We ran PBE+D3(BJ) on the point defect S_{Cl} (2-fold site) in triclinic ZrCl4 in P-1 (site fraction 1/24) and found that its calculated largest energy gap near the Fermi level is 2.282 eV and its calculated ε(lowest unoccupied) − ε(highest occupied) is 0.793 eV.
We ran GLLB-SC on AlGaN2 in P3m1 and found that its calculated Eg (direct) is 4.435 eV.
We ran LDA (VWN) on a two-dimensional structure of orthorhombic ordered GeS0.5Se0.5 in Pmc21 (thickness 1 layer) (remark: doubtful: it includes the strain energy of another functional's geometry) and found that its cleaving energy is 0.40 J/m^2.
We ran PW91 on Bi substituting for Pb in a sheet of PbFI (under +1.5% of biaxial strain in its plane, 1 in 8) and found that its net spin magnetisation per cell is 1 Bohr magnetons and its largest atomic spin magnetic moment is 0.423 Bohr magnetons.
We ran PBEsol on the (110) surface of ZrCoBi in F-43m (11.0 Å film) (remark: doubtful: it includes the strain energy of another functional's geometry) and found that its surface energy per unit area is 1.67 J/m^2.
When a neutral Sc-on-Al antisite in Sc2InAlN4 in P3m1 (32-atom cell, from the pure elements) is calculated with SCAN (remark: doubtful: it includes the strain energy of another functional's geometry), the E_f is -1.36 eV.
We ran PBEsol on the neutral point defect V_{Cd} (site 4 of 6) in monoclinic Cd3SSe2 in Cm (supercell of 36 atoms) (remark: doubtful) and found that its net spin magnetisation per cell is 0.341 Bohr magnetons and its largest atomic spin magnetic moment is 0.054 Bohr magnetons.
When a two-dimensional structure of Bi3YO4Cl4 is calculated with PBEsol, the enthalpy of formation is -1.78 eV/atom.
When a neutral O vacancy (site 3 of 5) in SrTiGeO5 in P21/c (32-atom cell, from the pure elements) is calculated with RPBE (remark: doubtful: it includes the strain energy of another functional's geometry), the E_f is 2.95 eV.
When the (11-20) surface of rhombohedral ordered Ge0.5Sn0.5S0.5Se0.5 in R3m (t_film = 4.0 Å) is calculated with PBEsol, the EA is 3.77 eV.
We ran PBEsol on orthorhombic InNi2ZrAl in Cmmm and found that its calculated band gap is 0.00 eV.
We ran LDA on the point defect Ti_{Sb} (next to 3 Se and 3 Te) in rhombohedral Sb2SeTe2 in R3m (site fraction 1/14) and found that its net spin magnetisation per cell is 0.924 Bohr magnetons and its largest atomic spin magnetic moment is 0.493 Bohr magnetons.
We ran PBE on the point defect Sn_{Ga} (next to 4 P) in trigonal Ga3P2As in P3m1 (site fraction 1/12) (remark: doubtful) and found that its substitution energy E_sub is 1.41 eV.
When a neutral O vacancy in H2MnO2 in C2/m (30-atom cell) is calculated with rSCAN, the net spin magnetisation per cell is 0.000 Bohr magnetons and the largest atomic spin magnetic moment is 4.559 Bohr magnetons.
We ran PW91 on O substituting for C in a sheet of C (1 in 32) and found that its EA is 3.50 eV.
We ran PET-OMAD-S+D3(BJ) (machine-learned potential) on the neutral point defect H_{i} in orthorhombic BiSeBr in Pnma (24-atom cell, μi = μi(pure element)) and found that its E_f is 0.78 eV.
We ran PBE on orthorhombic Sn2V in Fddd and found that its density of states N(E) averaged over approximately EF ± 0.4 eV is 0.726 states/eV per atom.
When trigonal SnSi2CGe2 in P3m1 is calculated with PBEsol, the cell length a is 3.798 Å and the c is 9.349 Å.
When Al2In2AsSb3 in Cmm2 is calculated with PET-OMat-S (machine-learned potential), the enthalpy of formation is -0.16 eV/atom.
When the (001) surface of tetragonal CoMnLi2As2 in P-4m2 (t_film = 12.4 Å) is calculated with MACE-MPA-0 (machine-learned potential), the surface energy per unit area is 0.32 J/m^2.
We ran r2SCAN+D3(BJ) on the point defect Hg_{Ga} (site 2 of 8) in trigonal ordered GaSe0.75S0.25 in P3m1 (12.5% Hg-doped) (remark: doubtful) and found that its net spin magnetisation per cell is 0.259 Bohr magnetons and its largest atomic spin magnetic moment is 0.107 Bohr magnetons.
When the (11-20) surface of B2NP in R3m (7.2 Å film) is calculated with PBE (remark: doubtful: it includes the strain energy of another functional's geometry), the surface energy per unit area is 0.55 J/m^2.
We ran PBE on the (001) surface of baddeleyite-type HfO2 (t_film = 5.3 Å) (remark: doubtful: the cells may differ in a second way, such as a distortion that only some of them made, so their differences needn't come from the stated change) and found that its EA is 2.70 eV. Experiment gives HfO2 (phase not stated) an electron affinity of 2.5 eV.
We ran r²SCAN on Chevrel-phase Mo6BaS8 (remark: doubtful: the average over energy may be far from the value at the Fermi level itself, and can even change the other way) and found that its density of states N(E) averaged over approximately EF ± 0.4 eV is 0.460 states/eV per atom.
We ran MACE-MPA-0 (machine-learned potential) on transjordanite (Ni2P) and found that its volume per atom is 11.1 A^3/atom. Measurements on it find a volume of 11.17 Å³/atom (diffraction).
When the (111) surface of NaTl-type LiZn in Fd-3m (17.8 Å film) is calculated with revPBE (remark: doubtful: the k-mesh, or the interpolation on it, may be too coarse), the density of states N(E) averaged over approximately EF ± 0.2 eV is 0.341 states/eV per atom.
When hexagonal SnZnN2 in P-6m2 is calculated with PBEsol (remark: doubtful), the density of states N(E) averaged over approximately EF ± 0.2 eV is 0.107 states/eV per atom.
When the point defect Ag_{Cu} in tetragonal CuSnPF in P4/mmm (25% Ag-doped) is calculated with PBEsol, the cell length a is 3.890 Å, the c is 4.546 Å, the mean distance between the dopant and its 2 nearest neighbours is 2.367 Å and the relative change in volume per atom is 1.616 %.
We ran LDA on monoclinic ordered Sn0.25Ge0.75Te0.125S0.125Se0.75 in Cm and found that its volume per atom is 23.1 A^3/atom.
We ran PET-OMat-S+D3(BJ) (machine-learned potential) on α-V2O5 in Pmmn and found that its volume per atom is 13.0 A^3/atom. In the lab, V2O5 (Pmmn) shows a volume of 12.80 Å³/atom (292 K, diffraction).
We ran r2SCAN+rVV10 on a two-dimensional structure of Mo3Se4S2 (remark: doubtful: it includes the strain energy of another functional's geometry) and found that its enthalpy of formation is -0.78 eV/atom.
When the (100) surface of orthorhombic ordered Mg0.5Cd0.5ScV in Cmmm (t_film = 7.6 Å) is calculated with PBEsol, the density of states N(E) averaged over approximately EF ± 0.2 eV is 1.329 states/eV per atom.